DFT results

[MS1] Ti2SiC [P4/mmm]: volume per atom = 13.4 A^3/atom
[r²SCAN0] Al4PAsSb2 [P-4m2]: volume per atom = 24.9 A^3/atom
[GGA-PBEsol] NbVO5 [Pmn21], +2.4% biaxial strain in the (001) plane, other dimensions held (remark: without LO-TO splitting): top zone-centre optical mode = 969 cm^-1
[GGA-PBEsol] Cs2Pd2PtSe4 [Fmmm], -1.5% biaxial strain in the (010) plane (remark: doubtful): static εr = 10.4
[vdW-DF2] C3A [I4/mmm]: volume per atom = 12.2 A^3/atom; vs lab value: Ca3Al2O6 (Pm-3m): volume = 13.43 Å³/atom (diffraction)
[MACE-MPA-0 (machine-learned potential)] calcium monosulfide [P63/mmc], +1% uniaxial strain along [11-20]: volume per atom = 23.9 A^3/atom; vs lab value: unstrained CaS (Fm-3m): volume = 23.03 Å³/atom (diffraction)
[GGA-PBEsol] Pd3In [Pm-3m], +0.75% biaxial strain in the (111) plane: volume per atom = 15.8 A^3/atom
[GGA-PBEsol] Na2SnGeCl6 [R3]: mean electronic dielectric constant ε∞ = 3.603, directionally averaged long-wavelength refractive index = 1.898, ne − no = -0.001
[r²SCAN] SnGe3Si6 [R3m], +2.4% biaxial strain in the (0001) plane, other dimensions held (remark: without LO-TO splitting): top zone-centre optical mode = 468 cm^-1
[HSE] YAgZn [P-6m2], on the lattice of YAgAl: theoretical band gap = 0.00 eV
[GGA-PBEsol] carbon [Fd-3m], -1.2% uniaxial strain along [111]: strain energy per atom = 3.370 meV per atom, uniaxial stress (+ tensile, − compressive) = -15.06 GPa
[rVV10] TaPt2Se5Te [Cm]: volume per atom = 23.5 A^3/atom